DFT (r2SCAN) run on orthorhombic ZnSnPAs in I212121, No. 24 finished: mean atomic volume = 23.9 Å³ per atom
DFT (LDA) run on TiSi2-type RuAl2 finished: mean atomic volume = 13.4 Å³ per atom
DFT (PBEsol) run on rhombohedral Y3ScO6 in R-3, No. 148, under uniaxial strain of +2% in the [11-20] direction finished: mean atomic volume = 14.0 Å³ per atom
hybrid DFT (HSE06) run on monoclinic SrCa3Au4P4 in C2/m, No. 12 finished: mean atomic volume = 21.4 Å³ per atom
DFT (r2SCAN) run on rhombohedral Ag3AuTe2 in R32, No. 155 finished: mean atomic volume = 29.1 Å³ per atom [measured: Ag3AuTe2 (I4132): volume = 23.37 Å³/atom (diffraction)]
DFT (r2SCAN) run on rhombohedral CdZn4Se2Te3 in R3m, No. 160, under uniaxial strain of -2% in the [1-100] direction finished: mean atomic volume = 27.2 Å³ per atom
DFT (r2SCAN) run on monoclinic TiCr5 in C2/m, No. 12 finished: mean atomic volume = 12.0 Å³ per atom
PET-OMat-S (machine-learned potential) run on tetragonal YRu2GeP in I4mm, No. 107 finished: mean atomic volume = 16.8 Å³ per atom
DFT (PBEsol) run on cubic NiS in F-43m, No. 216 finished: mean atomic volume = 15.3 Å³ per atom [measured: NiS (R3m): volume = 13.96 Å³/atom (diffraction)]
hybrid DFT (HSE06) run on tetragonal Ti3Si4 in I4/mmm, No. 139 finished: mean atomic volume = 14.5 Å³ per atom
DFT (PBEsol) run on tetragonal IrPt in P4/mmm, No. 123 finished: mean atomic volume = 14.5 Å³ per atom
DFT (PBEsol) run on orthorhombic MgPd5 in Cmmm, No. 65, under biaxial strain of +2.4% in the (001) plane finished: mean atomic volume = 14.9 Å³ per atom